Calculated properties

Sn2SeS3 [R-3m]
functional: PET-OMAD-S (machine-learned potential)
atomic volume: 23.7 A^3/atom

layered LiCoO2 [R-3m], +3.6% axial strain in the [1-100] direction
functional: r²SCAN
atomic volume: 8.1 A^3/atom
measured: unstrained LiCoO2 (R-3m): volume = 8.04 Å³/atom (298 K, diffraction)

CdHgO2 [P6_3/mmc]
functional: PBEsol+U
atomic volume: 16.2 A^3/atom
measured: CdHgO2 (C2/m): volume = 15.04 Å³/atom (diffraction)

K2Na2OSe [P4mm], -1.6% equibiaxial strain in (100)
functional: PET-OMat-S (machine-learned potential)
atomic volume: 23.0 A^3/atom

AgAuSn4Bi6 [P1]
functional: HISS
atomic volume: 36.5 A^3/atom

SrPdPt2O6 [Cmmm]
functional: HSE06
atomic volume: 12.1 A^3/atom

Ti3Se2S4 [C2/m], at p = 4 GPa
functional: BEEF-vdW
atomic volume: 19.0 A^3/atom

La4Ru4Si3Ge [I4mm]
functional: r2SCAN+SOC
atomic volume: 21.8 A^3/atom

NbAl5 [R-3c]
functional: LDA
atomic volume: 15.7 A^3/atom

SiSn [P-6m2], +0.8% equibiaxial strain in (0001)
functional: MACE-MPA-0 (machine-learned potential)
atomic volume: 28.0 A^3/atom

HfTa2NbC4 [Pmm2]
functional: PBEsol
atomic volume: 11.2 A^3/atom

AgZnAsO4 [I-4]
functional: SevenNet-l3i5 (machine-learned potential)
atomic volume: 15.6 A^3/atom